Calculated properties

In the lab, unstrained BN (P63/mmc) shows a volume of 9.04 Å³/atom (diffraction). rVV10 predicts that hexagonal BN (-0.75% [1-100] uniaxial strain) has a volume of 9.1 A^3/atom. DFT-PBEsol gives orthorhombic Al2 Ba3 Pb2 in Immm, no. 71 a volume of 35.6 A^3/atom. SevenNet-l3i5 (machine-learned potential) predicts that monoclinic Cd3 Hg1 S3 Se1 in Pm, no. 6 (+1.5% [001] uniaxial strain) has a volume of 27.5 A^3/atom. DFT-PBE predicts that rhombohedral C5 Hf4 W1 in R-3m, no. 166 has a volume of 12.1 A^3/atom. SevenNet-l3i5 (machine-learned potential) gives orthorhombic Co3 Ni1 Si8 in Cmmm, no. 65 a volume of 12.9 A^3/atom. In experiments on unstrained O3 Ru1 Sr1 (Pnma), the volume is 12.08 Å³/atom (diffraction). DFT-PBEsol predicts that tetragonal O3 Ru1 Sr1 in I4/mcm, no. 140 ((001)-plane biaxial strain: -1%) has a volume of 11.7 A^3/atom. DFT-PBE gives hexagonal Ba1 In1 Pt1 in P-6m2, no. 187 a volume of 30.4 A^3/atom. Measurements on unstrained CuRh2O4 (I41/amd) find a volume of 10.76 Å³/atom (295 K, diffraction). PET-OMat-S (machine-learned potential) predicts that cubic spinel CuRh2O4 (-1.5% [110] uniaxial strain) has a volume of 11.2 A^3/atom. PET-OMat-S+D3(BJ) (machine-learned potential) gives Ba4PbSn5O15 in P4/mmm a volume of 14.3 A^3/atom. DFT-r2SCAN gives tetragonal Hf1 O4 Zr1 in P-4m2, no. 115 (under 3 GPa) a volume of 10.9 A^3/atom. PET-OMAD-S (machine-learned potential) predicts that B20 PtAl has a volume of 14.4 A^3/atom. DFT-PBE gives orthorhombic Al1 Ga1 P2 in Ima2, no. 46 a volume of 20.9 A^3/atom. In experiments on NiAl (Pm-3m), the volume is 11.96 Å³/atom (diffraction). DFT-r2SCAN gives β-NiAl a volume of 11.7 A^3/atom. r²SCAN+rVV10 gives In5SbSe2Te7 in P3m1 a volume of 30.2 A^3/atom. SevenNet-l3i5+D3(BJ) (machine-learned potential) gives trigonal Mg2 S3 Se1 Zn2 in P3m1, no. 156 a volume of 21.7 A^3/atom. Experiment gives MnGeO3 (Pbca) a volume of 12.07 Å³/atom (diffraction). SevenNet-l3i5 (machine-learned potential) predicts that ilmenite-type MnGeO3 in R-3, no. 148 has a volume of 10.9 A^3/atom. DFT-PBEsol gives tetragonal Br1 Cl1 Cs2 in P4/mmm, no. 123 a volume of 36.0 A^3/atom. DFT-PBE predicts that monoclinic Ge1 Si1 Ti1 Zr1 in Pm, no. 6 (under 6 GPa) has a volume of 16.5 A^3/atom. GFN1-xTB (tight binding) predicts that monoclinic Mo3 S8 W1 in Cm, no. 8 (+1% [001] uniaxial strain) (remark: doubtful: it relaxed to a cell whose proportions differ from the given one's by over 8%) has a volume of 17.5 A^3/atom. In the lab, Co9 S8 (Fm-3m) shows a volume of 14.39 Å³/atom (diffraction). PET-OMAD-S (machine-learned potential) predicts that cubic Co9 S8 in Fm-3m, no. 225 has a volume of 13.1 A^3/atom. DFT-PBEsol gives triclinic C4 Li1 Zr1 in P-1, no. 2 a volume of 11.6 A^3/atom. DFT-PBEsol gives orthorhombic Ba1 O6 Ru2 Sr1 in Amm2, no. 38 ((010)-plane biaxial strain: -0.5%) a volume of 12.3 A^3/atom. PET-OMat-S (machine-learned potential) gives NbSiC2 in P63mc a volume of 12.5 A^3/atom. DFT-PBEsol gives orthorhombic Fe2 Mn1 Ni2 Pt3 in Pmm2, no. 25 (remark: not the ground state) a volume of 12.8 A^3/atom.